Experimentally, Ti3GeC2 (P63/mmc) has a bulk modulus of 186 GPa (300 K, ultrasonic pulse echo). Within vdW-DF2, Ti3GeC2 (P63/mmc) is found to have a compression modulus of 149 GPa. matlockite-type lead bromide fluoride was studied in r2SCAN, Reuss's bound, as under hydrostatic pressure, where its compression modulus equals 34 GPa. In the lab, Hf2SnC (P63/mmc) shows a bulk modulus of 169 GPa (211 MAX phase, hexagonal, powder, 300 K, high-pressure energy-dispersive XRD in DAC). hafnium tin carbide MAX phase was studied in revPBE+D3, where its compression modulus equals 152 GPa. fluorite-type In₂Au was studied in r2SCAN, Reuss's bound at 300 K, where its compression modulus equals 61 GPa. In experiments on CdSiP2 (I-42d), the bulk modulus is 97 GPa (chalcopyrite). cadmium silicon diphosphide chalcopyrite was studied in AM05, where its compression modulus equals 81 GPa. Within rev-vdW-DF2, CsCl-type CdTm (Pm3̄m) is found to have a compression modulus of 66 GPa. zirconium nickel stannide half-Heusler was studied in r2SCAN+rVV10, where its compression modulus equals 136 GPa. Experimentally, Fe3Al (Fm-3m) has a bulk modulus of 136 GPa (298 K, isothermal). triiron aluminide (Fm3̄m) was studied in AM05, where its compression modulus equals 195 GPa. In experiments on FeAl (Pm-3m), the bulk modulus is 138 GPa (298 K, isothermal). Within revPBE, FeAl (Pm-3m) is found to have a compression modulus of 140 GPa. Experimentally, Fe7C3 (hexagonal, ferromagnetic, P63mc) has a bulk modulus of 186 GPa (300 K, powder XRD in diamond-anvil cell). Within r2SCAN, iron carbide (Fe₇C₃) (Pnma) is found to have a compression modulus of 244 GPa. Experiment gives CeVO4 (I41/amd) a bulk modulus of 125 GPa (zircon, powder, 300 K, high-pressure synchrotron XRD). Within BLYP, tetragonal cerium(III) vanadate (I4₁/amd) is found to have a compression modulus of 88 GPa. Experiment gives Li2O (Fm-3m) a bulk modulus of 90 GPa (anti-fluorite). Within vdW-DF2, Li2O (Fm-3m) is found to have a compression modulus of 80 GPa.